Simulation summary

Task: estimate the r2SCAN+rVV10 result for CsLa$_{2}$CuSe$_{4}$ (#63).
Answer: volume per atom 30.0 Å^3/atom
When CsLa2CuSe4 (Cmcm) is measured, the volume is 29.83 Å³/atom (diffraction).

Task: estimate the the study of doping limits (r2SCAN, against HSE06's band edges) result for Ba5Ga6O14 (Cmc21).
Answer: n-type doping limit (E$_{CBM}$ − E$_{F}$) 0.58 eV

Q: What does r2SCAN+U give for MnTaO$_{4}$ (#13)?
A: The compression modulus is 189 GPa.

Q: What does r2SCAN+D4 give for LuAl$_{7}$C$_{32}$N$_{16}$H$_{32}$Br$_{24}$ (#5)?
A: The volume per atom is 15.7 Å^3/atom.